Computed values

## ZrPdAg (P4/nmm), Hf_Zr center, substituted fraction x = 1/8
DFT (r2SCAN) results
lattice parameter a: 3.399 Å
cell length c: 9.446 Å
average distance from the dopant site to its 14 nearest neighbors: 3.111 Å
relative variation of the volume per atom: -0.265 %

## Ba2Pt4Ga3Sb (C222)
DFT (r2SCAN) results
lattice parameter a: 6.490 Å
lattice constant b: 6.546 Å
cell length c: 10.24 Å

## HfZrTi2O8 (I-4)
DFT-PBEsol results
lattice parameter a: 4.937 Å
cell length c: 10.37 Å
crystallographic density D_x: 6.485 g/cc
mean nearest-neighbor separation: 1.894 Å
average bond length from Ti to its 4 closest atoms: 1.847 Å

## NbSn₄S₈Se₂ (P3̄m1), Br_Se center, substituted fraction x = 1/6
r2SCAN+D3(BJ) results
lattice parameter a: 3.652 Å
cell length c: 29.95 Å
average distance from the dopant site to its 3 nearest neighbors: 2.860 Å
relative variation of the volume per atom: 0.680 %

## CaY₂Te₃, (010)-oriented film, thickness ≈ 9 Å
DFT-PBEsol results
lattice parameter a: 4.321 Å
lattice constant b: 13.06 Å
mean nearest-neighbor separation: 2.982 Å
thickness between the outermost atoms: 6.582 Å

## CoIn₄ (Pm3̄m)
DFT (r2SCAN) results
lattice parameter a: 4.953 Å
crystallographic density D_x: 7.082 g/cc
mean nearest-neighbor separation: 2.682 Å
average bond length from In to its 2 closest atoms: 2.733 Å

## In4Au3SnBi (P3m1), Pb substituting for In (site 2 of 4), 1 in 16
DFT (r2SCAN) results
lattice parameter a: 4.666 Å
cell length c: 11.96 Å
average distance from the dopant site to its 4 nearest neighbors: 2.953 Å
relative variation of the volume per atom: 0.840 %

## MnFeIrAl (R3m), Pt_Fe center, substituted fraction x = 1/8
DFT-PBEsol results
remark: doubtful
lattice parameter a: 4.138 Å
cell length c: 10.16 Å
average distance from the dopant site to its 8 nearest neighbors: 2.596 Å
relative variation of the volume per atom: 1.726 %

## magnesium cyanamide (MgCN₂) (R3̄m), Ge_Mg center, substituted fraction x = 1/13
DFT (r2SCAN) results
lattice parameter a: 3.285 Å
cell length c: 14.17 Å
average distance from the dopant site to its 6 nearest neighbors: 2.346 Å
relative variation of the volume per atom: 1.610 %

## WMoIrAg (Pmm2)
DFT (r2SCAN) results
lattice parameter a: 2.756 Å
lattice constant b: 4.499 Å
cell length c: 10.01 Å

## Fe₃Ni (I4/mmm), Cu_Fe center (site 1 of 2), substituted fraction x = 1/27
DFT-PBEsol results
lattice parameter a: 3.466 Å
cell length c: 7.301 Å
average distance from the dopant site to its 12 nearest neighbors: 2.488 Å
relative variation of the volume per atom: 0.197 %

## β-strontium cyanamide
DFT (r2SCAN) results
lattice parameter a: 3.972 Å
cell length c: 15.10 Å
measured: a = 3.973, c = 15.028 Å (293 K, diffraction)

## ordered GeS₀.₅Se₀.₅ (Pmn2₁)
r2SCAN+rVV10 results
lattice parameter a: 3.706 Å
lattice constant b: 10.73 Å
cell length c: 4.485 Å

## Sc₅Ir₄Pd (P4/mmm)
DFT (r2SCAN) results
lattice parameter a: 3.175 Å
cell length c: 16.81 Å
crystallographic density D_x: 10.78 g/cc
mean nearest-neighbor separation: 2.783 Å
min. internuclear distance: 2.764 Å

## ordered HfSe₁.₂Te₀.₈, Bi_Te center (site 3 of 4) in a sheet, substituted fraction x = 1/8
DFT-PBEsol results
lattice parameter a: 3.753 Å
lattice constant b: 16.46 Å
thickness between the outermost atoms: 3.932 Å
average distance from the dopant site to its 3 nearest neighbors: 2.976 Å
change in the in-plane area per atom: -0.149 %

## GaAlPAs (Pmm2), Te_As center, 25% Te substitution
DFT (r2SCAN) results
lattice parameter a: 3.975 Å
lattice constant b: 3.963 Å
cell length c: 5.657 Å
average distance from the dopant site to its 4 nearest neighbors: 2.682 Å
relative variation of the volume per atom: 3.352 %

## Pd₄Zn₂SnGe (P4/mmm), Cd_Zn center (8-fold site), substituted fraction x = 1/8
DFT (r2SCAN) results
lattice parameter a: 4.403 Å
cell length c: 6.388 Å
average distance from the dopant site to its 8 nearest neighbors: 2.749 Å
relative variation of the volume per atom: 1.368 %

## cotunnite HfO2 (Pnma), Cd substituting for Hf, 1 in 8
DFT (r2SCAN) results
lattice parameter a: 5.576 Å
lattice constant b: 3.334 Å
cell length c: 6.539 Å
average distance from the dopant site to its 9 nearest neighbors: 2.401 Å
relative variation of the volume per atom: 2.257 %

## Ga₃BNP₃ (Amm2)
DFT (r2SCAN) results
lattice parameter a: 3.500 Å
lattice constant b: 7.100 Å
cell length c: 10.07 Å

## Cs₂Pt₃S₄ (Fmmm)
hybrid DFT (HSE06) results
lattice parameter a: 6.463 Å
lattice constant b: 10.95 Å
cell length c: 14.23 Å
measured: a = 6.39, b = 10.86, c = 13.6 Å (diffraction, on the paper's own axes)

## MnRhCoGe (F-43m)
DFT-PBEsol results
lattice parameter a: 5.847 Å
measured: a = 5.89 Å (LiMgPdSn-type (Y-type) cubic Heusler, 300 K, powder XRD)

## LuCuO₂ (R3̄m), Hf_Lu center, substituted fraction x = 1/7
DFT (r2SCAN) results
lattice parameter a: 3.410 Å
cell length c: 17.10 Å
average distance from the dopant site to its 6 nearest neighbors: 2.110 Å
relative variation of the volume per atom: -0.809 %

## β-niobium subcarbide, Ce_Nb center, substituted fraction x = 1/18
DFT (r2SCAN) results
lattice parameter a: 5.480 Å
cell length c: 4.989 Å
average distance from the dopant site to its 3 nearest neighbors: 2.394 Å
relative variation of the volume per atom: 2.565 %

## Ti₂W₃N₅ (P6̄m2), C_N center (site 2 of 3), substituted fraction x = 1/20
DFT (r2SCAN) results
lattice parameter a: 2.868 Å
cell length c: 14.02 Å
average distance from the dopant site to its 6 nearest neighbors: 2.165 Å
relative variation of the volume per atom: 0.293 %